r²SCAN gives AgBO$_2$ (P2$_1$/c) a density of 4.78 g/cm³, an energy above competing phases of 63 meV/atom and a cohesive energy of 5.31 eV/atom.

r²SCAN predicts that NbSbO$_5$ (Cc) has a formation energy of -2.17 eV/atom.

r2SCAN+U predicts that NdAlO3 (R-3c) has a bulk modulus of 207 GPa.

HSE06 gives Mo$_2$OsAs$_7$ (I4/mmm) a computed band gap of 1.10 eV.

a Pourbaix diagram (r2SCAN, with tabulated energies of ions and oxides) gives ScNi (Cmcm) (pH: 7) a driving force to decompose in water at pH 7 and 1.23 V of 5.51 eV per atom, a share of its atoms other than O and H that dissolve or leave as gas at pH 7 and 1.23 V of 50 % and a volume of the solids with oxygen that it turns into at pH 7 and 1.23 V, over its own of 0.9.

HSE06 predicts that zinc-blende BePo (F$\bar{4}$3m) has a computed least direct gap of 2.53 eV and a computed band gap with spin-orbit coupling of 1.37 eV.

GGA-PBEsol gives Os$_3$IrAl$_5$Si (P4mm) a formation energy of -0.59 eV/atom.

r2SCAN+U gives V$_2$O$_5$ (P2$_1$/c) (element: O) an energy of a vacancy of O in a face of 1.62 eV.

r²SCAN predicts that a (10$\bar{1}$1)-oriented Sc$_2$GeSe surface (P6$_3$/mmc) has a surface energy of 1.11 J/m2.

the Bethe-Salpeter equation (on r2SCAN's bands) predicts that Cs$_2$GeCl$_4$ (Pnma) (gap: HSE06) has a binding energy of the lowest singlet exciton by the Bethe-Salpeter equation of 1.367 eV, a height of the first bright exciton above the lowest singlet of 0.000 meV, a separation of the lowest singlet from the first that isn't dark of 0.000 meV, a total oscillator strength of the first bright exciton of 0.54 per nm³, a best-polarised oscillator strength of the first bright exciton of 1.6 per nm³ and a height of the lowest singlet exciton above the lowest triplet of 916.2 meV.

r2SCAN+rVV10 gives the (101) surface of Cs4Ca3I10 (I4/mmm) a surface energy of 0.21 J/m2.

HSEsol gives anti-K2NiF4-type Ba$_4$As$_2$O a computed band gap of 1.14 eV.

G0W0 from r2SCAN (with r2SCAN's spin-orbit coupling added) gives Ta$_3$Ni$_5$Sb$_5$ (C2) a computed least direct gap by G0W0 with spin-orbit coupling of 0.85 eV and a computed excess of the least direct gap over the band gap by G0W0 with spin-orbit coupling of 0.12 eV.

r2SCAN+rVV10 predicts that KIrTe$_2$ (R$\bar{3}$m) has a formation energy of -0.62 eV/atom.

r²SCAN predicts that Ti3H (P-3m1) has a shear modulus of 45 GPa and a Young's modulus of 119 GPa.

GGA-PBEsol predicts that La$_4$IrCu$_2$Si$_3$HCl (P3m1) has a volume of 20.4 Å³/atom.

HSE06 predicts that TcTe$_7$S$_4$O$_{27}$Cl (P1) has a computed band gap of 3.12 eV.

GGA-PBEsol predicts that a (331)-oriented Pt$_2$HfIn surface (Fm$\bar{3}$m) has a work function of 4.45 eV.

r²SCAN gives LaLuO$_3$ (Pnma) a volume of 14.6 Å³/atom.

r2SCAN+rVV10 gives TlInSe$_2$ (I$\bar{4}$2d) a magnetic moment of 0.00 μB/atom.

r²SCAN predicts that a (11$\bar{2}$1)-oriented La$_6$PtGa$_2$ surface (P$\bar{6}$2m) has a surface energy of 0.87 J/m2.

HSE06 predicts that CuAl3O6 (R3) has a computed least direct gap of 2.88 eV.

r²SCAN gives Pt$_3$Sn (P6$_3$/mmc) a formation energy of -0.35 eV/atom. Experimentally, Pt3Sn (Pm-3m) has a formation enthalpy of -200 kJ/mol (give or take 0.022, at 298 K, by direct calorimetry).

LDA predicts that Zr$_3$Si$_2$ (P4/mbm) has a magnetic moment of 0.00 μB/atom.

r²SCAN gives Pa$_2$SnO$_6$ (I4/mmm) a formation energy of -3.23 eV/atom.

HSE06 with spin-orbit coupling gives SiBCP (P3m1) a computed band gap of 1.44 eV.

RPBE predicts that IrIn$_{31}$Sb$_{32}$ (Cm) (remark: +2.49 eV and +2.95 eV on other faces) has an adsorption energy of C by RPBE of 2.31 eV.

r²SCAN predicts that Na$_3$ScIn$_2$S$_6$ (C2/m) has a density of 3.57 g/cm³, an energy above competing phases of 19 meV/atom and a cohesive energy of 3.87 eV/atom.

r2SCAN+rVV10 predicts that Bi$_2$MgTe$_4$ (C2/m) has a magnetic moment of 0.00 μB/atom.

r2SCAN+rVV10 predicts that a (331)-oriented ordered In$_{0.25}$Al$_{0.75}$Sb surface (P$\bar{4}$3m) (remark: may be polar) has a surface energy of 0.83 J/m2.

GGA-PBEsol predicts that a (211)-oriented Cr3Si-type Mo$_3$Sn surface has a work function of 4.37 eV.

HSE06 gives monoclinic ZnSiO$_3$ pyroxene a computed least direct gap of 5.70 eV.